First-principles data

When the francium rubidium cobalt fluoride Fr₂RbCoF₆ (space group #225) is calculated with r2SCAN+U, the volume is 19.9 A^3/atom.
We ran HSEsol on 4H-cadmium iodide and found that its volume is 36.4 A^3/atom. Experiment gives CdI2 (P3m1) a volume of 35.47 Å³/atom (diffraction).
When plutonium trioxide (space group #221) is calculated with r2SCAN, the volume is 17.1 A^3/atom.
When strontium orthogermanate (space group #11) is calculated with PBE, the volume is 16.5 A^3/atom.
When the cadmium vanadium oxide CdVO₃ (space group #63) is calculated with r2SCAN, the volume is 16.1 A^3/atom. In the lab, CdVO3 (Pnma) shows a volume of 13.39 Å³/atom (diffraction).
When the lithium thallium mercury telluride Li₃TlHg₂Te₄ (space group #119) is calculated with r2SCAN, the volume is 29.4 A^3/atom.
We ran r2SCAN+rVV10 on MnPdP (space group P4/nmm) and found that its volume is 13.2 A^3/atom.
When NbNI (space group #59) is calculated with r2SCAN+D3, the volume is 22.0 A^3/atom.
We ran r2SCAN on LuThPd2 (space group Amm2) and found that its volume is 22.7 A^3/atom.
When the lead bismuth iron sulfide PbBiFeS₄ (space group #2) is calculated with r2SCAN, the volume is 25.6 A^3/atom.
When the potassium platinum telluride KPtTe₂ (space group #12) is calculated with r2SCAN+rVV10, the volume is 29.8 A^3/atom.
When the magnesium nickel oxide MgNiO₃ (space group #182) is calculated with r2SCAN+U, the volume is 9.9 A^3/atom.